[RPBE] MgSnAs2 (11-20) in R3m, slab thickness = 4.3 Å: calculated band gap = 1.24 eV
[revPBE] BaScO2I (100) in Cmcm, slab thickness = 12.1 Å: electron affinity = 3.80 eV
[DFT-PBE] AuAl (010) in P21/m, slab thickness = 7.0 Å: density of states within about 0.4 eV of the Fermi level = 0.333 states/eV per atom
[HSE06@PBE] wurtzite CdS in P63mc, (10-10) surface, 14.3 Å film: calculated smallest direct gap = 2.235 eV; vs experiment: bulk CdS (P63mc): band gap = 2.42 eV
[DFT-PBE] CdGa4As4Se in R3m, (11-20) surface, 6.2 Å film: calculated band gap = 0.60 eV
[DFT-PBEsol] Ti2N2O (010) in Cmc21, slab thickness = 6.0 Å: ionization energy = 4.83 eV
[RPBE] Cd2ZnTe3 (110) in Cmc21, slab thickness = 13.2 Å: ionization energy = 5.19 eV
[DFT-PBEsol] Tl3VSe4 in I-43m, As_Se, 25% As doping: lattice constant a = 7.562 Å, mean distance from the doped site to its nearest neighbour = 2.421 Å, change in volume per atom = -6.184 %
[optB88-vdW] ordered Zr0.5Ti0.5Si (100) in Pmn21, slab thickness = 7.5 Å: density of states within about 0.2 eV of the Fermi level = 0.609 states/eV per atom
[WC] Mg2Ag (001) in I4/mmm, slab thickness = 20.2 Å (remark: doubtful: it includes the strain energy of another functional's geometry): surface energy = 0.76 J/m2
[PBE+D3(BJ)] HfZrSe2Te2 in Cm, sheet, 1 layer: mean distance to the nearest neighbour = 2.737 Å, height between the outermost atoms = 3.393 Å, lattice constant a = 3.821 Å, lattice constant b = 6.608 Å
[PBE+D3] Al3In3Ga2P6As2 in P1 (remark: doubtful: it includes the strain energy of another functional's geometry): energy of mixing from In3GaP3As and Al3GaP3As in the Cm structure = 2.836 meV/atom
[DFT-PBEsol] LiFeF4 (100) in Cmmm, slab thickness = 9.7 Å (remark: not the ground state): largest spin moment on one atom = 3.975 μB
[DFT-PBEsol] TiTaSi4 (110) in F222, slab thickness = 4.1 Å: mean distance to the nearest neighbour = 2.504 Å, distance between the film's outermost nuclei = 2.322 Å, shortest distance between two atoms = 2.463 Å
[PBE+D3(BJ)] Hf3SSe5 in P3m1, neutral S vacancy, 63-atom cell, from the pure elements (remark: doubtful): formation energy = 4.04 eV
[DFT-PBE] Ge8S2Se5Te in Pm, P_Se (site 5 of 5), 10% P doping: calculated widest gap near the Fermi level = 0.364 eV, calculated gap between filled and empty levels = 0.000 eV